rock-salt ScSb: calculated and measured properties

### Lattice constant a
| source | value | notes |
|---|---|---|
| GGA-PBE | 5.89 Å | calculated |
| DFT-LDA | 5.753 Å | calculated |
| r²SCAN | 5.882 Å | calculated |
| GGA-PBEsol | 5.805 Å | calculated |
| measured | 5.859 Å | NaCl type |

### Volume
| source | value | notes |
|---|---|---|
| vdW-DF2 | 27.68 Å³/atom | calculated |
| r2SCAN+D3(BJ)-ATM+SOC | 25.05 Å³/atom | calculated |
| DFT-LDA | 23.65 Å³/atom | calculated |
| r2SCAN+rVV10 | 25.15 Å³/atom | calculated |
| HSE | 25.23 Å³/atom | calculated |
| revPBE | 25.93 Å³/atom | calculated |
| GGA-PBEsol | 24.44 Å³/atom | calculated |
| PBE+SOC | 25.72 Å³/atom | calculated |
| LAK | 26.42 Å³/atom | calculated |
| r2SCAN+SOC | 25.43 Å³/atom | calculated |
| optB86b-vdW | 24.99 Å³/atom | calculated |
| PET-MAD-S 1.6 (machine-learned potential) | 25.6 Å³/atom | calculated |
| GGA-PBE | 25.51 Å³/atom | calculated |
| r²SCAN | 25.44 Å³/atom | calculated |
| measured | 24.87 Å³/atom | diffraction |
| measured | 25.14 Å³/atom | diffraction |